Within DFT-HSE06, Pt₂S₃Se [Pm] (fixed Sn₂S₃Se cell) is found to have a calculated lowest direct bandgap of 1.798 eV.

Within DD-RSH-CAM, Tl₃IBr₂ [Immm] is found to have a calculated lowest direct bandgap of 3.208 eV.

Within DFT-r2SCAN, Sr₂Bi₂O₇ [Imma] (biaxially strained by +0.5% in the (010) plane) is found to have a calculated lowest direct bandgap of 0.979 eV.

Within DFT-HSE06, CsRbHOBr [Cm] (remark: doubtful: the cells may differ in a second way, such as a distortion that only some of them made, so their differences needn't come from the stated change) is found to have a calculated lowest direct bandgap of 4.745 eV.

Within r²SCAN+D3(BJ)-ATM, Zr2TiS3H3I3 [Cm] (on the lattice of Zr2TiS3H3Br3) is found to have a calculated lowest direct bandgap of 1.784 eV.

TiSiO₄ (titanium orthosilicate) [C222₁] (fixed SnSiO₄ cell) was studied in DFT-r2SCAN, where its calculated lowest direct bandgap equals 4.919 eV.

Within PBEsol+SOC, chalcopyrite silver gallium sulfide is found to have a calculated lowest direct bandgap of 0.919 eV. In experiments on it, the band gap is 2.73 eV.

CsZnAs [P4/nmm] was studied in DFT-HSE06, where its calculated lowest direct bandgap equals 0.514 eV.

Within DD-r²SCANH, La2S2Te [Immm] is found to have a calculated lowest direct bandgap of 3.565 eV.

roquesite (copper indium sulfide) was studied in sX-LDA, where its calculated lowest direct bandgap equals 1.281 eV. When it is measured, the band gap is 1.53 eV (chalcopyrite, single crystal, 300 K, spectroscopic ellipsometry).

Mg₃BN₃ (magnesium boron nitride) [P4/mmm] was studied in DFT-HSE06, where its calculated lowest direct bandgap equals 1.594 eV.

Within DD-RSH-CAM, fergusonite lutetium tantalate [C2/c] is found to have a calculated lowest direct bandgap of 7.085 eV.

MgZn₅S₅Se [P3m1] was studied in DFT-r2SCAN, where its calculated lowest direct bandgap equals 2.229 eV.

Ba₂LaTaO₆ [C2/m] was studied in DFT-HSE06, where its calculated lowest direct bandgap equals 5.184 eV.

AgAlS2 [R-3m] (-2.4% uniaxial strain along [1-100]) was studied in HLE17, where its calculated lowest direct bandgap equals 2.562 eV. In experiments on unstrained AgAlS2 (chalcopyrite, I-42d), the band gap is 3.13 eV.

Within DFT-PBEsol, NaKSeO₄ [I4̄] is found to have a calculated lowest direct bandgap of 3.993 eV.